Simulation summary

When Pd1 Sn2 (I4/mmm) is calculated with rev-vdW-DF2, the ΔEf is -0.28 eV atom⁻¹. Experimentally, Pd1 Sn2 (I41/acd) has a formation enthalpy of -150 kJ/mol (at 300 K, by direct drop calorimetry). When Ba1 O6 Pb1 Sr1 Zr1 (Pmmm) (cell parameters taken from BaSrZrTiO6) is calculated with r²SCAN, the theoretical band gap is 2.98 eV. We ran LAK on C1 In1 (P63mc) and found that its mean density of states in a window of roughly ±0.2 eV centred on EF is 0.719 states/eV per atom and its mean Fermi velocity ⟨vF⟩ is 4.566 10⁵ m/s. We ran GGA-PBE on hcp thulium (P63/mmc) (-1% strain applied along the [11-20] axis) and found that its mean density of states in a window of roughly ±0.2 eV centred on EF is 11.09 states/eV per atom, its mean Fermi velocity ⟨vF⟩ is 0.342 10⁵ m/s, its spin polarization near the Fermi level is -91.27 % and its largest on-site spin moment is 1.210 μB. Experiment gives unstrained Tm (hexagonal, P63/mmc) an ordered moment of 7 μB (for Tm, neutron diffraction). When Ba2 Hf1 O6 Ru1 (P4/mmm) (+1.6% biaxial strain in (001), no Poisson relaxation) is calculated with HSE03 (remark: not the ground state), the theoretical band gap is 0.00 eV. We ran PBE+D3(BJ) on Mg2Cd2Se3Te (Cm) (+2.4% biaxial strain in the (001) plane, other dimensions held) and found that its energy difference ΔE with respect to the unstrained lattice is 10.07 meV atom⁻¹ and its avg. in-plane stress (+ = tension) is 2.270 GPa. When NaBiTi2O6 (R3) is calculated with r²SCAN, the total-energy difference E − E_P4/mmm is -50.23 meV atom⁻¹. We ran revPBE on Ni1 Pd1 (P-3m1) (biaxially strained by -3% in the (0001) plane) and found that its net magnetic moment μ is 0.47 Bohr magnetons per atom. We ran DFT-LDA on NaCl-type vanadium monohydride and found that its mean density of states in a window of roughly ±0.2 eV centred on EF is 0.771 states/eV per atom and its mean Fermi velocity ⟨vF⟩ is 3.214 10⁵ m/s. We ran GGA-PBEsol on Fe1 Mn1 O6 Sr2 (P4/mmm) (sheared by +2.25% between the [110] and [001] axes) and found that its average nearest-neighbor distance ⟨dNN⟩ is 2.048 angstrom, its minimum distance from Mn to its nearest neighbors is 1.897 angstrom and its maximum first-shell Mn–neighbour separation r_max is 1.906 angstrom. When Co1 Ge2 Mo1 (P21) (+1% strain applied along the [010] axis) is calculated with GGA-PBEsol, the volume is 13.8 Å^3/atom. We ran PET-OMat-S (machine-learned potential) on fluorite-type cobalt disilicide (pressure: 6 GPa) and found that its lowest zone-centre optic mode frequency (negative when imaginary) is 333.6 1/cm. When zinc-blende GaAs (F-43m) is calculated with Tersoff (force field), the Voigt–Reuss–Hill shear modulus is 38.61 GPa, the Young's modulus (Voigt–Reuss–Hill average) is 98.58 GPa, the elastic stiffness constant C11 is 123.9 GPa, the elastic stiffness constant C12 is 48.31 GPa, the elastic stiffness constant C44 is 39.18 GPa and the Hill-averaged Poisson ratio is 0.277. Experiment gives GaAs (F-43m) a shear modulus of 46.6 GPa, a Young's modulus of 116 GPa, a C11 of 119 GPa (cubic, 298 K), a C12 of 53.7 GPa (at room temperature, on a single crystal), a C44 of 59.4 GPa (zinc blende) and a Poisson's ratio of 0.24. We ran r²SCAN on Lu3 Ni4 Sb4 Y1 (P-43m) (pressure: 3 GPa) and found that its lowest zone-centre optic mode frequency (negative when imaginary) is 88.50 1/cm. We ran GW (G₀W₀@PBE) on alpha-cesium tin bromide and found that its theoretical direct gap Eg,dir is 0.962 eV. We ran SevenNet-0+D3(BJ) (machine-learned potential) on cubic spinel zinc germanate (Fd-3m) and found that its volume is 10.6 Å^3/atom. In the lab, Zn2GeO4 (R-3) shows a volume of 13.41 Å³/atom (diffraction). When Ag1 Fe4 O12 V3 (C2/m) is calculated with PBE+U, the lattice parameter a is 10.26 angstrom, the unit-cell parameter b is 7.703 angstrom, the cell length c is 7.456 angstrom and the angle β between the conventional lattice vectors a and c is 133.2 deg. We ran rigid-ion Morse (force field) on Al2 Mg1 O6 Sn1 (R32) (remark: without LO-TO splitting) and found that its highest optical phonon frequency at Γ is 879 1/cm. We ran GGA-PBE on Ba3 Hf1 O9 Zr2 (Cmmm) and found that its volumetric mass density is 6.732 g/cc, its average nearest-neighbor distance ⟨dNN⟩ is 2.281 angstrom, its lattice parameter a is 5.974 angstrom, its unit-cell parameter b is 17.92 angstrom, its cell length c is 4.224 angstrom and its average of the 6 shortest interatomic distances from the Zr site is 2.117 angstrom. We ran GGA-PBE on Nb1 O9 Ru2 Sr3 (Cmmm) (+2% biaxial strain in (001), no Poisson relaxation) and found that its mean density of states in a window of roughly ±0.4 eV centred on EF is 0.379 states/eV per atom, its spin polarization near the Fermi level is -32.44 %, its largest on-site spin moment is 0.988 μB, its energy difference ΔE with respect to the unstrained lattice is 11.89 meV atom⁻¹ and its avg. in-plane stress (+ = tension) is 7.325 GPa. We ran GFN1-xTB (tight binding) on 6H-silicon carbide (initial space group P63mc, form 2) and found that its total-energy difference E − E_R3m is -2.81 meV atom⁻¹. We ran GGA-PBEsol on molybdenum mononitride (P63/mmc) and found that its bulk elastic modulus is 383 GPa. Experiment gives MoN (hexagonal delta, P63mc) a bulk modulus of 335 GPa (powder, synchrotron XRD in diamond-anvil cell). We ran GGA-PBEsol on As1 Ga1 In2 P2 (P3m1) (biaxially strained by +2% in the (10-10) plane) and found that its energy difference ΔE with respect to the unstrained lattice is 7.219 meV atom⁻¹ and its avg. in-plane stress (+ = tension) is 2.398 GPa. When Ge1 O8 Ti3 (P3m1) (+2% biaxial strain in (11-20), no Poisson relaxation) is calculated with optB88-vdW, the average electron effective mass is 1.40 m_0.